Q: What does r2SCAN+rVV10 give for orthorhombic lead cadmium selenide (PbCdSe$_{2}$) (Pnma)?
A: The crystal density is 6.85 g/cm³ and the cohesive energy E$_{c}$ is 3.10 eV per atom.

Q: What does PBE give for trigonal molybdenum nickel phosphide (MoNiP$_{8}$) (P$\bar{3}$1c)?
A: The modulus of rigidity (G) is 105 GPa and the Young's modulus E is 252 GPa.

Q: What does r²SCAN give for monoclinic bismuth technetium oxide (Bi$_{2}$TcO$_{5}$) (C2/m)?
A: The net magnetic moment μ is 0.0 μ_B/atom.

Q: What does r2SCAN+rVV10 give for Na2RaSb2 (I4/mmm)?
A: The Debye sound velocity is 2.18 km s⁻¹, the maximum sound velocity over all directions is 3.51 km s⁻¹, the slowest speed of sound in any crystal direction is 1.74 km s⁻¹, the longitudinal acoustic impedance of the polycrystalline aggregate is 16.9 MRayl and the Cahill–Watson–Pohl κ$_{L}$,min at T = 300 K is 0.38 W m⁻¹ K⁻¹.

Q: What does r²SCAN give for LiBeBO3 (P-1)?
A: The net magnetic moment μ is 0.0 μ_B/atom.

Task: estimate the r2SCAN+U result for triclinic lithium iron oxide (Li$_{2}$Fe$_{3}$O$_{5}$) (P1).
Answer: theoretical min. direct gap 0.87 eV

Q: What does r2SCAN+rVV10 give for tetragonal beryllium aluminum telluride (BeAl$_{2}$Te$_{4}$) (I$\bar{4}$)?
A: The enthalpy of formation is -0.5 eV per atom.

Task: estimate the HSE06 result for rock-salt cadmium(II) telluride.
Answer: net magnetic moment μ 0.0 μ_B/atom

Task: estimate the HSE06 result for tetragonal cesium copper fluoride (CsCuF$_{4}$) (I4/mcm).
Answer: max. atomic moment 1.27 μB and volume magnetization μ$_{0M}$ 0.00 T

Task: estimate the a study of an altermagnet's splitting in HSE06 (with r2SCAN's k-mesh correction) result for KAgIrF7 (C2/c) (remark: from a coarse k-mesh).
Answer: mean altermagnetic spin-splitting energy calculated with the HSE06 hybrid functional 0.035 eV

Q: What does r²SCAN give for hexagonal thallium lanthanum telluride (TlLaTe$_{2}$) (P6$_{3}$/mmc)?
A: The enthalpy of formation is -1.3 eV per atom.

Q: What does r²SCAN give for triclinic rubidium rhodium oxide (Rb$_{8}$Rh$_{2}$O$_{9}$) (P$\bar{1}$)?
A: The net magnetic moment μ is 0.0 μ_B/atom.

Q: What does r²SCAN give for hexagonal rhenium beryllium silicide (Re$_{2}$Be$_{3}$Si) (P6$_{3}$/mmc)?
A: The incompressibility is 259 GPa.

Task: estimate the r²SCAN result for orthorhombic ytterbium silver antimonide (YbAgSb) (Pnma).
Answer: cell volume per atom 24 Å^3/atom
Experimentally, it has a volume of 24.57 Å³/atom (diffraction).

Task: estimate the r²SCAN result for orthorhombic magnesium iron arsenide (MgFe$_{2}$As) (Cmcm).
Answer: enthalpy of formation -0.2 eV per atom

Task: estimate the r²SCAN result for cubic gadolinium zinc telluride (Gd$_{2}$ZnTe$_{4}$) (Fd$\bar{3}$m).
Answer: crystal density 6.19 g/cm³, E$_{compound}$ − E$_{competing}$ phases 55 meV/atom, cohesive energy E$_{c}$ 3.95 eV per atom and DOS at E$_{F}$ 0.01 per eV per atom

Task: estimate the r2SCAN+rVV10 result for Pb2ZrTiO6 (R3).
Answer: crystal density 8.11 g/cm³, E$_{compound}$ − E$_{competing}$ phases 24 meV/atom and cohesive energy E$_{c}$ 6.09 eV per atom

Task: estimate the r2SCAN+rVV10 result for ClI3Th (P2_1/c).
Answer: cell volume per atom 38 Å^3/atom

Q: What does PBE give for cubic TbOH (F$\bar{4}$3m)?
A: The cell volume per atom is 13 Å^3/atom.

Task: estimate the r2SCAN+rVV10 result for tetragonal bismuth zinc oxide (Bi$_{2}$ZnO$_{6}$) (P4$_{2}$/mnm).
Answer: crystal density 8.44 g/cm³, E$_{compound}$ − E$_{competing}$ phases 42 meV/atom, cohesive energy E$_{c}$ 3.77 eV per atom and DOS at E$_{F}$ 0.04 per eV per atom

Q: What does PBE give for TiAl4C4 (P-3m1)?
A: The enthalpy of formation is -0.2 eV per atom.

Task: estimate the r2SCAN+U result for monoclinic potassium cobalt oxide (KCo$_{2}$O$_{4}$) (P2$_{1}$/m).
Answer: enthalpy of formation -1.3 eV per atom

Q: What does r²SCAN give for rhombohedral Mg$_{2}$Cr$_{4}$SeS$_{7}$ (R3m)?
A: The crystal density is 3.46 g/cm³, the E$_{compound}$ − E$_{competing}$ phases is 4 meV/atom and the cohesive energy E$_{c}$ is 4.12 eV per atom.

Task: estimate the PBE result for cubic Laves phase GdFe$_{2}$.
Answer: max. atomic moment 7.31 μB, volume magnetization μ$_{0M}$ 0.87 T, abs((N_↑ − N_↓)/(N_↑ + N_↓)) at E$_{F}$ 24 % and energy of the lowest non-ferromagnetic order relative to the ferromagnetic state -93 meV per magnetic atom
Experiment gives it a saturation magnetisation of 0.76 T (MgCu2 type, 0 K).

Q: What does r2SCAN+U give for LiFe2F6 (C2)?
A: The theoretical energy gap is 1.0 eV.

Q: What does r2SCAN linear response, Monte Carlo give for hexagonal nickel manganese selenide (Ni$_{2}$MnSe$_{3}$) (P6$_{3}$/mcm)?
A: The T_N (linear response) is 601 K.

Q: What does r2SCAN+rVV10 give for rhombohedral calcium iridium oxide (CaIr$_{2}$O$_{4}$) (R$\bar{3}$m)?
A: The crystal density is 10.39 g/cm³ and the cohesive energy E$_{c}$ is 5.38 eV per atom.

Q: What does r²SCAN give for monoclinic thallium yttrium iodide (TlYI$_{4}$) (P2$_{1}$/c)?
A: The enthalpy of formation is -1.3 eV per atom.

Q: What does r²SCAN give for cubic Rh-Be compound RhBe$_{5}$ (F$\bar{4}$3m)?
A: The cell volume per atom is 9 Å^3/atom.

Q: What does r2SCAN+U fit to orders, Monte Carlo give for NiTeO3 (Pnma)?
A: The T_N from exchange constants fitted to spin-configuration energies is 68 K.

Task: estimate the r²SCAN result for rhombohedral cobalt manganese selenide (Co$_{7}$Mn$_{2}$Se$_{8}$) (R3m).
Answer: cell volume per atom 20 Å^3/atom

Task: estimate the r²SCAN result for orthorhombic magnesium vanadium boride (MgVB$_{4}$) (Pmmm) (spin polarisation off).
Answer: crystal density 3.90 g/cm³, cohesive energy E$_{c}$ 5.65 eV per atom and DOS at E$_{F}$ 0.19 per eV per atom